When Fe4Pt [I4/m] is calculated with DFT (r2SCAN), the bulk modulus is 197 GPa.
We ran the RPA on formation and cohesion (on r2SCAN's orbitals) on B2 ScIr [Pm-3m] and found that its formation energy in the random phase approximation is -1.08 eV atom⁻¹ and its RPA atomization energy per atom is 6.67 eV atom⁻¹. Measurements on it find a formation enthalpy of -179.4 kJ/mol (powder, direct synthesis calorimetry).